Calculated properties

AM05 gives Ba2SrIn2 in P-3m1 a volume of 41 Å³ per atom.
PBEsol gives Lu2O3 in Pbcn a volume of 13 Å³ per atom. Experiment gives Lu2O3 (I213) a volume of 13.94 Å³/atom (diffraction).
PBEsol predicts that AgGa3As2Se2 in P-4m2 (-1.2% biaxial strain parallel to (110)) has a volume of 23 Å³ per atom.
SevenNet-l3i5 (machine-learned potential) predicts that AgZnSO4F in C2/c has a volume of 13 Å³ per atom.
r2SCAN predicts that Ca3CdF8 in Pm-3m has a volume of 13 Å³ per atom.
LDA gives AgBiO3 in C2/m a volume of 15 Å³ per atom. As measured, AgBiO3 (R-3) has a volume of 14.81 Å³/atom (diffraction).
B3PW91 predicts that B2AsN in P-4m2 has a volume of 9 Å³ per atom.
MACE-MPA-0 (machine-learned potential) predicts that Ta2Au3 in P4/nmm has a volume of 18 Å³ per atom.